First-principles data

| crystal | space group | system | method | remark | result | measured |
|---|---|---|---|---|---|---|
| TaIrSi | No. 62 | $\mathrm{Ag_{Ta}}$, 1 of 8 replaced | HSEsol | - | density of states N(E) averaged over approximately E$_{F}$ ± 0.4 eV 0.261 states/eV per atom | - |
| ordered Sc$_{0.125}$In$_{0.75}$Ga$_{0.125}$N | No. 12 | neutral $\mathrm{N_{i}}$, calculated in a cell of 32 atoms | GGA-PBEsol | doubtful | total magnetic moment per cell 0.498 μB; largest on-site spin moment 0.086 μB | - |
| Mn4RuCo3 | Pmmm | - | GGA-PBEsol | - | density of states N(E) averaged over approximately E$_{F}$ ± 0.4 eV 0.904 states/eV per atom; spin polarization around the Fermi energy 70.47 %; largest on-site spin moment 2.744 μB | - |
| NbNi4Al5 | P4/mmm | (110) surface, 8.1 Å film | MACE-MPA-0 (machine-learned potential) | - | surface formation energy 1.7 J m-2 | - |
| CaScPt$_{2}$Ga$_{2}$ | No. 164 | - | PET-OMAD-S (machine-learned potential) | - | lowest ω$_{opt}$(Γ) (< 0 if imaginary) 64.78 cm⁻¹ | - |
| Fe$_{3}$RhCo$_{2}$ | No. 123 | neutral $\mathrm{V_{Rh}}$, calculated in a cell of 24 atoms | r²SCAN | doubtful: the result may have an error that comes from the set-up or the analysis | average outward relaxation of the first-neighbor shell around the defect -0.046 Å | - |
| Ba$_{2}$CaMg$_{3}$ | No. 123 | $\mathrm{Zr_{Ca}}$, with 11.1% zirconium | GGA-PBEsol | - | density of states N(E) averaged over approximately E$_{F}$ ± 0.4 eV 0.946 states/eV per atom | - |
| hcp silver | No. 194 | $\mathrm{Pd_{Ag}}$, 1 of 36 replaced | AM05 | doubtful: it includes the strain energy of another functional's geometry | substitution energy E$_{sub}$ -0.1 eV | - |
| AlSCl | P21/m | - | r2SCAN+D3(BJ) | - | cell parameter a 5.377 Å; lattice constant b 3.642 Å; c 7.397 Å | - |
| zinc metasilicate ilmenite | - | $\mathrm{Au_{Si}}$, 1 of 8 replaced | DD-r2SCANH | doubtful | calculated largest energy gap near the Fermi level 3.527 eV | - |
| ordered Hf$_{0.8}$Zr$_{0.2}$SSe | No. 8 | $\mathrm{P_{Se}}$ (site 5 of 5), 1 of 10 replaced | r2SCAN+D3(BJ) | - | cell parameter a 13.52 Å; lattice constant b 3.687 Å; c 14.15 Å; average distance from the dopant site to its 3 nearest neighbors 2.553 Å; per-atom volume change ΔV/V$_{0}$ -1.552 % | - |
| NbPd$_{2}$ | No. 71 | (010)-oriented surface, 5.9-Å-thick slab | r²SCAN | - | density of states N(E) averaged over approximately E$_{F}$ ± 0.2 eV 1.219 states/eV per atom | - |
| Ba$_{3}$ZrRu$_{2}$O$_{9}$ | No. 194 | neutral $\mathrm{V_{Ba}}$ (site 2 of 2), 30-atom host supercell, chemical potentials taken from the elemental phases | r²SCAN | - | formation enthalpy 7.2 eV | - |
| Ni$_{3}$In | No. 194 | $\mathrm{Ag_{Ni}}$, with 16.7% silver | GGA-PBEsol | - | largest on-site spin moment 0.000 μB | - |
| ordered Sr$_{0.5}$Ca$_{0.5}$S$_{0.5}$Se$_{0.5}$ | No. 160 | neutral $\mathrm{S_{Se}}$, 28-atom host supercell, chemical potentials taken from the elemental phases | HSE | doubtful: it includes the strain energy of another functional's geometry | formation enthalpy -0.2 eV | - |
| Cu2ZnGeTe4 | I-4 | In substituting for Cu (site 1 of 2), 1 in 10 | r2SCAN+SOC | doubtful: it includes the strain energy of another functional's geometry | substitution energy E$_{sub}$ 0.6 eV | - |
| BaMg$_{2}$Au$_{2}$ | No. 139 | $\mathrm{Ni_{Au}}$, 1 of 10 replaced | r²SCAN | - | cell parameter a 4.469 Å; c 12.45 Å; average distance from the dopant site to its 5 nearest neighbors 2.716 Å; per-atom volume change ΔV/V$_{0}$ -1.563 % | - |
| Cr$_{23}$C$_{6}$ | No. 225 | - | HSE | doubtful: it includes the strain energy of another functional's geometry | ΔH$_{f}$ 0.8 eV per atom | formation enthalpy -289.9 kJ/mol, or -0.1036 eV/atom (298 K, adiabatic oxygen combustion calorimetry) |
| Zr$_{2}$TiVTe$_{8}$ | No. 12 | - | HSE06+D3(BJ) | - | calculated band gap 0.0 eV | - |
| Mg$_{2}$Ir$_{3}$Sb | No. 164 | - | HISS | - | calculated band gap 0.0 eV | - |
| Zr$_{5}$Ti$_{4}$Ir$_{4}$ | No. 87 | (101)-oriented surface, 11.9-Å-thick slab | HSE | - | density of states N(E) averaged over approximately E$_{F}$ ± 0.2 eV 0.658 states/eV per atom | - |
| InGaSe3 | P21/m | sheet, 3 layers | HSE06+D3(BJ) | doubtful | E$_{vac}$ − E$_{VBM}$ 6.1 eV | - |
| Pd$_{2}$Ag$_{7}$ | No. 189 | $\mathrm{In_{Ag}}$ (13-fold site), 1 of 21 replaced | r2SCAN+rVV10 | doubtful: it includes the strain energy of another functional's geometry | substitution energy E$_{sub}$ -0.8 eV | - |
| YLuO$_{3}$ | No. 148 | (0001)-oriented surface, 9.9-Å-thick slab | r²SCAN | - | E$_{vac}$ − E$_{CBM}$ 0.8 eV | - |